Calculated properties

Formula, Space group, Case, Method, Remark, Calculated E_g [eV], experiment
BeTe (beryllium telluride), F-43m, -, r2SCANh, -, 2.83, "band gap = 2.8 eV (zinc blende, 300 K, indirect, optical reflection)"
HfAg2Rb2Te4, C2/m, -1% biaxial strain parallel to (001), r2SCAN meta-GGA, doubtful: the gap is so narrow that the bands may be crossed or inverted, 0.02, -
Nb3MnFe2, P4/mmm, -, rSCAN, -, 0.00, -
CCl4 (carbon tetrachloride), Cmc21, -, r2SCAN+D3(BJ), -, 4.68, -
Cu3Ni4, I4/mmm, +1.5% biaxial strain parallel to (001), HSE06 hybrid DFT, -, 0.00, -
Zr2TiCo3Cu6, Cmcm, -, HSE06 hybrid DFT, -, 0.00, -
Sc6InBAl4N12, Cm, -, HSE06 hybrid DFT, -, 3.12, -
Sn5S2Se4Te4, P3m1, -, HSE06 hybrid DFT, -, 0.00, -
C2H4S2, Pna21, -, PBEsol+D3(BJ), -, 2.07, -
RbFeGaF6, P312, +1.2% shear strain between [0001] and [1-100], LDA+U, "doubtful: the cells may differ in a second way, such as a distortion that only some of them made, so their differences needn't come from the stated change", 2.68, -
Sb2SSe2, P-3m1, same cell size and shape as In2SSe2, HSE12, -, 0.25, "Sb2SSe2 (alloy, Pnma): band gap = 1.25 eV (nanostructure, optical absorption)"
Zn6SSe2Te3, Pm, "+3% equibiaxial strain in (001), other strain components zero", HSE06@PBE, -, 1.69, -
W2Mo2CrN5, P3m1, -1.5% uniaxial strain along [0001], DFT-LDA, -, 0.00, -
Ni2Se3, R-3m, -, vdW-DF3-opt1, -, 0.00, -
C10HgMn2O10, P-1, external pressure of 1.5 GPa, sX-LDA, -, 3.22, -
MnCd2Bi3S6, C2/m, -, DFT-LDA, not the ground state, 0.00, -